| Compound | Symmetry | Case | Method | Remark | Result | expt. |
|---|---|---|---|---|---|---|
| B2NP | P-4m2 | - | GGA-PBEsol | - | polycrystalline shear modulus in the Voigt-Reuss-Hill approximation 214.7 GPa; VRH Young's modulus 492.2 GPa; single-crystal elastic constant C11 515.9 GPa; single-crystal elastic constant C12 40.21 GPa; single-crystal elastic constant C13 118.7 GPa | - |
| Ga3AlP4 | P-4m2 | - | GGA-PBEsol | - | polycrystalline shear modulus in the Voigt-Reuss-Hill approximation 51.18 GPa; VRH Young's modulus 128.0 GPa; single-crystal elastic constant C11 163.1 GPa; single-crystal elastic constant C12 31.63 GPa; single-crystal elastic constant C13 61.63 GPa | - |
| Ag3Pt | Pm-3m, No. 221 | - | PET-OMAD-S (machine-learned potential) | - | polycrystalline shear modulus in the Voigt-Reuss-Hill approximation 43.10 GPa; VRH Young's modulus 117.6 GPa; maximum zone-centre phonon frequency ω_max of the modelled cell 187.4 cm-1; mixing energy relative to Pt and Ag in the Fm-3m structure 22.27 meV per atom; Voigt-Reuss-Hill Poisson ratio ν_VRH 0.364; longitudinal wave velocity of the polycrystalline aggregate 3.882 km s⁻¹ | - |
| AlB2-type B2Ti | - | at 7.5 GPa | PET-OMAD-S (machine-learned potential) | - | polycrystalline shear modulus in the Voigt-Reuss-Hill approximation 267.9 GPa; VRH Young's modulus 604.7 GPa; single-crystal elastic constant C11 699.1 GPa; single-crystal elastic constant C12 90.43 GPa; single-crystal elastic constant C13 104.2 GPa; single-crystal elastic constant C33 478.7 GPa | B2Ti (P6/mmm) at ambient pressure: shear modulus = 241 GPa (ceramic, ultrasonic velocity), Young's modulus = 560 GPa (ceramic, >95% dense), C11 = 654.4 GPa (single crystal, 300 K), C12 = 56.5 GPa (single crystal, 300 K, rectangular parallelepiped resonance), C33 = 440 GPa (single crystal); B2Ti (hexagonal, P6/mmm) at ambient pressure: C13 = 101 GPa |
| Cs2HgO2 | I4/mmm | - | PET-OMAD-S (machine-learned potential) | - | polycrystalline shear modulus in the Voigt-Reuss-Hill approximation 9.84 GPa; VRH Young's modulus 25.97 GPa; single-crystal elastic constant C11 30.34 GPa; single-crystal elastic constant C12 15.34 GPa; single-crystal elastic constant C13 20.00 GPa; single-crystal elastic constant C33 55.51 GPa | - |
| TiMo2Pt | P42/mmc | - | PET-MAD-S 1.6 (machine-learned potential) | - | polycrystalline shear modulus in the Voigt-Reuss-Hill approximation 73.28 GPa; VRH Young's modulus 196.5 GPa; single-crystal elastic constant C11 349.2 GPa; single-crystal elastic constant C12 134.2 GPa; single-crystal elastic constant C13 146.7 GPa; single-crystal elastic constant C33 301.2 GPa | - |
| Ga3Ta | I4/mmm, No. 139 | - | PET-OMat-S (machine-learned potential) | - | polycrystalline shear modulus in the Voigt-Reuss-Hill approximation 73.71 GPa; VRH Young's modulus 186.1 GPa; single-crystal elastic constant C11 218.6 GPa; single-crystal elastic constant C12 121.0 GPa; single-crystal elastic constant C13 66.10 GPa; single-crystal elastic constant C33 233.0 GPa | - |
| AgCu3I4 | P-43m, No. 215 | - | PET-OMAD-S (machine-learned potential) | - | polycrystalline shear modulus in the Voigt-Reuss-Hill approximation 11.11 GPa; VRH Young's modulus 30.72 GPa; maximum zone-centre phonon frequency ω_max of the modelled cell 152.7 cm-1; excess enthalpy over a mechanical mixture of F-43m CuI and F-43m AgI 8.824 meV per atom; Voigt-Reuss-Hill Poisson ratio ν_VRH 0.382; longitudinal wave velocity of the polycrystalline aggregate 3.132 km s⁻¹ | - |
| AlBN2 | P-4m2, No. 115 | - | GGA-PBEsol | - | polycrystalline shear modulus in the Voigt-Reuss-Hill approximation 179.8 GPa; VRH Young's modulus 440.6 GPa; single-crystal elastic constant C11 566.1 GPa; single-crystal elastic constant C12 39.79 GPa; single-crystal elastic constant C13 171.6 GPa | - |
| CHfNTi | P3m1, No. 156 | - | MACE-MPA-0 (machine-learned potential) | - | polycrystalline shear modulus in the Voigt-Reuss-Hill approximation 132.0 GPa; VRH Young's modulus 332.7 GPa; single-crystal elastic constant C11 452.8 GPa; single-crystal elastic constant C12 142.0 GPa; single-crystal elastic constant C13 100.0 GPa; single-crystal elastic constant C33 490.9 GPa | - |
| B3NP2 | Imm2, No. 44 | - | PET-OMAD-S (machine-learned potential) | - | polycrystalline shear modulus in the Voigt-Reuss-Hill approximation 167.4 GPa; VRH Young's modulus 393.4 GPa; maximum zone-centre phonon frequency ω_max of the modelled cell 974.4 cm-1; excess enthalpy over a mechanical mixture of F-43m BP and F-43m BN 317.7 meV per atom; Voigt-Reuss-Hill Poisson ratio ν_VRH 0.175; empirical-model Hv 25.28 GPa | - |
| alpha-NbPd3 | - | - | PET-OMAD-S (machine-learned potential) | - | polycrystalline shear modulus in the Voigt-Reuss-Hill approximation 88.21 GPa; VRH Young's modulus 231.9 GPa; single-crystal elastic constant C11 285.8 GPa; single-crystal elastic constant C12 175.1 GPa; single-crystal elastic constant C13 163.6 GPa; single-crystal elastic constant C33 301.2 GPa | - |
| GaHfPd2 | Fm-3m, No. 225 | - | PET-OMAD-S (machine-learned potential) | - | polycrystalline shear modulus in the Voigt-Reuss-Hill approximation 14.94 GPa; VRH Young's modulus 43.45 GPa; single-crystal elastic constant C11 168.9 GPa; single-crystal elastic constant C12 153.1 GPa; single-crystal elastic constant C44 22.84 GPa; Voigt-Reuss-Hill Poisson ratio ν_VRH 0.454 | - |
| Hf2N4TiZr | I-4m2, No. 119 | - | PET-MAD-S 1.6 (machine-learned potential) | - | polycrystalline shear modulus in the Voigt-Reuss-Hill approximation 134.5 GPa; VRH Young's modulus 336.6 GPa; single-crystal elastic constant C11 519.9 GPa; single-crystal elastic constant C12 80.74 GPa; single-crystal elastic constant C13 79.30 GPa; single-crystal elastic constant C33 511.8 GPa | - |
| B2 YZn | - | - | SevenNet-0 (machine-learned potential) | - | polycrystalline shear modulus in the Voigt-Reuss-Hill approximation 20.30 GPa; VRH Young's modulus 54.78 GPa; single-crystal elastic constant C11 88.19 GPa; single-crystal elastic constant C12 46.89 GPa; single-crystal elastic constant C44 20.06 GPa; Voigt-Reuss-Hill Poisson ratio ν_VRH 0.349 | C11 = 94 GPa, C12 = 46.5 GPa (single crystal, single-crystal measurement), C44 = 47.3 GPa (single crystal, single-crystal measurement) |
| Mo3Ti | P4/mmm, No. 123 | - | EAM (force field) | - | polycrystalline shear modulus in the Voigt-Reuss-Hill approximation 103.8 GPa; VRH Young's modulus 268.9 GPa; single-crystal elastic constant C11 360.9 GPa; single-crystal elastic constant C12 153.6 GPa; single-crystal elastic constant C13 151.6 GPa; single-crystal elastic constant C33 332.1 GPa | - |
| Al5Cu | P2/m, No. 10 | - | EAM (force field) | - | polycrystalline shear modulus in the Voigt-Reuss-Hill approximation 35.74 GPa; VRH Young's modulus 95.09 GPa; Voigt-Reuss-Hill Poisson ratio ν_VRH 0.330; longitudinal wave velocity of the polycrystalline aggregate 6.381 km s⁻¹; speed of sound (shear waves, polycrystal) 3.212 km s⁻¹; Debye temperature derived from elastic moduli 426.9 K | - |
| ordered Hg0.5Zn0.5S | R3m, No. 160 | - | PET-OMAD-S (machine-learned potential) | - | polycrystalline shear modulus in the Voigt-Reuss-Hill approximation 22.60 GPa; VRH Young's modulus 60.79 GPa; single-crystal elastic constant C11 95.82 GPa; single-crystal elastic constant C12 46.27 GPa; single-crystal elastic constant C13 46.66 GPa; single-crystal elastic constant C33 120.7 GPa | - |
| ScInN2 | P4/mmm | - | PET-MAD-S 1.6 (machine-learned potential) | - | polycrystalline shear modulus in the Voigt-Reuss-Hill approximation 125.2 GPa; VRH Young's modulus 309.6 GPa; single-crystal elastic constant C11 391.2 GPa; single-crystal elastic constant C12 75.20 GPa; single-crystal elastic constant C13 125.2 GPa; single-crystal elastic constant C33 324.6 GPa | - |
| Cl3FK4 | Pm-3m, No. 221 | - | GGA-PBEsol | - | polycrystalline shear modulus in the Voigt-Reuss-Hill approximation 11.13 GPa; VRH Young's modulus 28.30 GPa; maximum zone-centre phonon frequency ω_max of the modelled cell 181.4 cm-1; Voigt-Reuss-Hill Poisson ratio ν_VRH 0.271; longitudinal wave velocity of the polycrystalline aggregate 4.118 km s⁻¹; speed of sound (shear waves, polycrystal) 2.307 km s⁻¹ | - |
| AgGaRuTi | I-4m2, No. 119 | - | PET-MAD-S 1.6 (machine-learned potential) | - | polycrystalline shear modulus in the Voigt-Reuss-Hill approximation 46.34 GPa; VRH Young's modulus 126.9 GPa; single-crystal elastic constant C11 203.7 GPa; single-crystal elastic constant C12 173.6 GPa; single-crystal elastic constant C13 125.3 GPa; single-crystal elastic constant C33 210.9 GPa | - |
| InBNP | R3m | - | PET-OMAD-S (machine-learned potential) | - | polycrystalline shear modulus in the Voigt-Reuss-Hill approximation 64.49 GPa; VRH Young's modulus 166.2 GPa; single-crystal elastic constant C11 231.8 GPa; single-crystal elastic constant C12 71.59 GPa; single-crystal elastic constant C13 69.52 GPa; single-crystal elastic constant C33 298.9 GPa | - |
| rock-salt RbH | Fm-3m | - | PET-OMAD-S (machine-learned potential) | - | polycrystalline shear modulus in the Voigt-Reuss-Hill approximation 9.05 GPa; VRH Young's modulus 22.69 GPa; single-crystal elastic constant C11 30.86 GPa; single-crystal elastic constant C12 7.51 GPa; single-crystal elastic constant C44 7.63 GPa; Voigt-Reuss-Hill Poisson ratio ν_VRH 0.253 | - |
| AlCoCu2 | P4/mmm, No. 123 | - | EAM (force field) | doubtful: it relaxed to a cell whose proportions differ from the given one's by over 8% | polycrystalline shear modulus in the Voigt-Reuss-Hill approximation 26.01 GPa; VRH Young's modulus 70.88 GPa; Voigt-Reuss-Hill Poisson ratio ν_VRH 0.362 | - |